Calculated properties

Q: What does DFT-r2SCAN give for Fe4Co5 (space group I4/mmm) (remark: not an altermagnet)?
A: The transport spin polarization for the optimal current direction is 0.00 %, the largest altermagnetic band splitting is 0.00 eV and the average altermagnetic spin splitting is 0.000 eV.

Task: estimate the r²SCAN+rVV10 result for alpha-Hg₃S₂Cl₂ (space group I2₁3).
Answer: crystal density 6.85 g/cc, decomposition energy ΔEd (compound minus competing phases) -61 meV atom⁻¹ and cohesive energy Ec 2.13 eV/atom
Experiment gives it a density of 6.89 g/cm³ (corderoite (α), cubic).

Q: What does r²SCAN+U give for Fe₉O₁₀ (space group P1̄)?
A: The formation energy is -1.48 eV/atom.

Task: estimate the DFT-r2SCAN result for BaSrNBr (space group R3m).
Answer: bulk modulus B 45 GPa

Task: estimate the DFT-r2SCAN result for fcc Hg.
Answer: average volume per atom 27.6 Å³/atom
As measured, Hg (P21/c) has a volume of 45.13 Å³/atom (diffraction).

Q: What does DFT-r2SCAN give for ScCu₂ (space group I4/mmm)?
A: The crystal density is 6.42 g/cc, the decomposition energy ΔEd (compound minus competing phases) is -6 meV atom⁻¹, the cohesive energy Ec is 4.18 eV/atom and the DOS at EF is 0.36 per eV per atom.

Q: What does r²SCAN+U give for V₃MoO₆ (space group R3̄)?
A: The shear modulus μ is 81 GPa and the Young's modulus is 216 GPa.

Task: estimate the DFT-r2SCAN result for FeNi₂B (space group Pnma).
Answer: largest site-resolved magnetic moment 2.76 Bohr magnetons, magnetic polarization J 1.01 T, spin polarization ratio at the Fermi energy (absolute value) 39 % and energy gain of the FM state over the most stable alternative spin configuration 33.9 meV per magnetic atom

Q: What does DFT-HSE06 give for Mg4VO5 (space group I4/m)?
A: The Young's modulus calculated with HSE06 is 306 GPa, the shear modulus (HSE06) is 127 GPa, the HSE06 bulk modulus is 171 GPa and the acoustic impedance Z is 36.98 MRayl.

Q: What does DFT-r2SCAN give for Nb2Co3Si (space group P63/mmc)?
A: The formation energy is -0.35 eV/atom.

Q: What does DFT-r2SCAN give for AgSbO₃ (space group C2/m)?
A: The average volume per atom is 14.1 Å³/atom.
When AgSbO3 (Fd-3m) is measured, the volume is 13.44 Å³/atom (298 K, diffraction).

Task: estimate the DFT-HSE06 result for CdZnMnTe3 (space group Imm2).
Answer: calculated direct gap Eg^dir 2.29 eV and calculated band gap with SOC 2.10 eV

Q: What does DFT-HSE06 give for Ca5P8 (space group C2/m)?
A: The calculated direct gap Eg^dir is 1.91 eV.

Task: estimate the DFT-r2SCAN result for Ca₃Al₂O₆ (space group I4/mmm).
Answer: bulk modulus B 150 GPa

Task: estimate the DFT-r2SCAN result for monoclinic FeAsO₄.
Answer: bulk modulus B 82 GPa

Task: estimate the r²SCAN+rVV10 result for rocksalt KBr.
Answer: formation energy -1.98 eV/atom
Experiment gives KBr (Fm-3m) a formation enthalpy of -2.04 eV/atom (298 K).